First-principles data

fluorite TbO2 in Fm-3m | PET-OMat-S (machine-learned potential) | volume: 14 Å³/atom [observed: volume 11.81 Å³/atom (diffraction)]
trigonal SrSn2Sb2 in P-3m1 | GGA-PBE | volume: 35 Å³/atom
tetragonal GeSc2Se2Te2 in I-4m2, biaxial ε_∥ = -0.8%, (001) plane | r²SCAN | volume: 26 Å³/atom
rhombohedral Al5BN6 in R3, +1.2% strain applied along the [0001] axis | GGA-PBEsol | volume: 10 Å³/atom
CsInCl4 in P42/nmc, -1.5% biaxial strain in the (001) plane | GGA-PBEsol | volume: 37 Å³/atom
orthorhombic ordered Si0.5Ge0.5O2 in Cmmm | GGA-PBEsol | volume: 9 Å³/atom
tetragonal ordered Zr0.5Ti0.5O2 in I-4m2 | MACE-MPA-0 (machine-learned potential) | volume: 13 Å³/atom
tetragonal Ba3Zr2TiO9 in P4/mmm, +0.5% strain applied along the [110] axis | r²SCAN | volume: 14 Å³/atom
10H-ZnS | Stillinger-Weber (force field) | volume: 20 Å³/atom [observed: volume 19.76 Å³/atom (10-layer polytype, diffraction)]
trigonal Cs2AuMnCl6 in P-3m1, pressure: 6 GPa | PET-OMat-S (machine-learned potential) | volume: 24 Å³/atom
trigonal SnSi5C6 in P3m1, pressure: 1.5 GPa | r²SCAN | volume: 11 Å³/atom
zincblende AlN | PW91 | volume: 11 Å³/atom [observed: AlN (P63mc): volume 10.43 Å³/atom (diffraction)]